tetragonal Sr2SbBr (I4_1/amd), (101) face, 17.5 Å slab / DFT-HSE06 / calculated band gap 1.78 eV
tetragonal WSiO4 (I4_1md) / DFT-HSE06 / calculated band gap 1.82 eV
monoclinic KSnFI2 (P2_1/m), isolated sheet, layer count 2 / r2SCAN+rVV10 / calculated band gap 3.01 eV
tetragonal SrGaAlSe4 (P4/nbm), (101) face, 4.8 Å slab / DFT-HSE06 / calculated band gap 3.27 eV
rhombohedral MgCu5 (R32), (10-10) face, 5.2 Å slab / r2SCAN+rVV10 / calculated band gap 0.00 eV
rhombohedral Ag4In (R-3m) / HSEsol / calculated band gap 0.00 eV
triclinic CdAlCl4 (P-1), isolated sheet, layer count 2 / sX-LDA / calculated band gap 3.38 eV
monoclinic ordered Ga0.5Al0.5Cl2 (P2_1/c), (001) face, 9.4 Å slab / HSE12 / calculated band gap 5.67 eV
hexagonal Hf3Ti3Ge2Si (P-62m), (10-10) face, 12.1 Å slab / optB88-vdW / calculated band gap 0.00 eV
melilite-type Ba2CuGe2O7 / DFT-HSE06 / calculated band gap 3.60 eV
La2IrRh2Hg (C2/m) / optB88-vdW / calculated band gap 0.00 eV
tetragonal Rb2ZrCl4Br2 (I4/m), (101) face, 6.0 Å slab / DFT-HSE06 / calculated band gap 4.69 eV [experiment: bulk Rb2ZrCl4Br2 (alloy, Fm-3m): optical gap 3.78 eV (optical band gap)]
triclinic NaSO4 (P-1), (001) face, 17.3 Å slab / SOGGA / calculated band gap 4.26 eV
tetragonal TaTiW2Mo2 (I4/mmm) / DFT-HSE06 / calculated band gap 0.00 eV
monoclinic Cu2VSe3S (Cm) / HSE06+D3(BJ) / calculated band gap 0.00 eV
monoclinic ordered InTe0.5Se0.5 (Cm), isolated sheet, layer count 4 / DFT (LDA) / calculated band gap 0.68 eV
ZrNb2Te6 (C2/m) / HSE06+D3(BJ) / calculated band gap 0.00 eV
tetragonal MnFe2Pt (I4/mmm) / DFT-HSE06 (remark: not the ground state) / calculated band gap 0.00 eV
monoclinic In4NP2As (Cm), (010) face, 4.0 Å slab / DFT-PBEsol / calculated band gap 1.73 eV
beta1-potassium hexafluorouranate(IV), (10-10) face, 22.7 Å slab / HISS / calculated band gap 5.16 eV
orthorhombic Ag2SnSTe2 (Cmc2_1) / DFT-HSE06 / calculated band gap 0.68 eV
hexagonal Y2Ni2Te (P-6m2), (11-20) face, 6.0 Å slab / DFT-HSE06 / calculated band gap 0.00 eV
NiAs-type SnCu / r2SCAN+SOC / calculated band gap 0.00 eV
monoclinic AgAu3Sb (C2/c) / DFT-HSE06 / calculated band gap 0.00 eV